First-principles data

compound  symmetry  case  measured  method  remark  calculated smallest direct gap [eV]
β-copper tetraiodomercurate  -  -  Cu2HgI4 (I-42m): band gap 1.96 eV (film, optical measurement)  LAK  -  1.081
SrCa2Sb2  P-3m1  -  -  DFT-r2SCAN  -  2.212
BaSrSb2O4Cl2  Amm2  -  -  DFT-HSE06  -  4.084
K2PdO2  Immm  -  -  HSE06@PBE  -  3.442
ZrGeO4  I41/a  +1.5% biaxial strain in the (001) plane, other dimensions held  -  TPSS  -  4.078
Al₅P₄Sb  R3m  (0001) in-plane biaxial strain of +1%, no out-of-plane cell relaxation  -  DFT-r2SCAN  -  1.075
Ca₂LaNbO₆  C2/m  -  -  HISS  -  5.446
K2Ga2S2TeSe  Pm  -  -  DFT-PBEsol  -  0.973
B3 beryllium monosulfide  -  -3% biaxial strain parallel to (001)  -  DD-r2SCANH  -  7.345
CdPb₃Se₂STe  Cm  lattice fixed to that of CdHg₃Se₂STe  -  rev-vdW-DF2  -  0.854
AgNCO  P2₁/m  -  -  HISS  -  5.337
cobalt tribromide (CoBr₃)  C2/m  lattice fixed to that of RhBr₃  -  GW (G0W0@HSE06)  -  3.702
SbAsTeSe₂  Cm  -  -  HSE06+D3(BJ)  -  0.763
Ba₂AuAs  R3̄m  lattice fixed to that of Ba₂AuP  -  TASK  -  1.306
BaSrCaTeO₆  Cm  -  -  RS-DDH  -  6.239
B5N2P2As  Imm2  -  -  optB88-vdW  -  0.979
Na₂Li₂SnO₄  C2/m  under uniaxial strain of +1.5% in the [100] direction  -  DFT-HSE06  -  3.824
magnesium dibromide (MgBr₂)  P6₃mc  lattice fixed to that of MgCl₂  unstrained MgBr2 (P-3m1): band gap 8.2 eV  DFT (LDA)  -  4.531
KRbLiVTe₄  I4̄  -  -  r2SCANh  -  1.432
Mg₃Zn₃S₂Te₃Se  Cm  under uniaxial strain of -1% in the [010] direction  -  DFT-HSE06  -  2.391
Sc2GeSb2Te7  P-3m1  -  -  B3PW91  -  1.347
Sn₂PtSe₆  P3̄1m  -0.75% biaxial strain parallel to (0001)  -  DD-RSH-CAM  -  1.768
titanium orthosilicate (TiSiO₄)  Cmmm  15 GPa  -  DFT-r2SCAN  -  1.515
Sc₂InN₃  P3̄m1  8 GPa  -  DFT-HSE06  -  3.317
Mo3Se3S2Te  P1  -  -  rev-vdW-DF2  -  0.454
Ba₄SnSiS₈  Pm  -  -  DFT-HSE06  -  3.526
Cs₂SrCd₂S₄  C2/m  lattice fixed to that of Cs₂SrZn₂S₄  -  DFT (LDA)  -  1.755
ZnBiI  Cmcm  under uniaxial strain of +0.8% in the [001] direction  -  r2SCAN+D3(BJ)-ATM  doubtful: the gap is so narrow that the bands may be crossed or inverted  0.138
zinc monoxide (ZnO)  F4̄3m  under uniaxial strain of -2.4% in the [001] direction  unstrained ZnO (zinc blende, F-43m): band gap 3.27 eV  QSGW  -  3.791
tungstenite (tungsten(IV) sulfide)  P6₃/mmc  +2% biaxial strain parallel to (0001)  WS2 (P63/mmc): smallest direct gap 1.97 eV (roughly, as the A exciton's energy, at an unstated temperature, by spectroscopic ellipsometry, on exfoliated multilayer flakes)  HSE06+D3(BJ)  -  1.959
Hg₂Zn₄S₃Te₃  P3m1  -  -  PBEsol0  -  0.614
AgAlSTe  I2₁2₁2₁  -  -  GW (G0W0@PBEsol)  -  1.996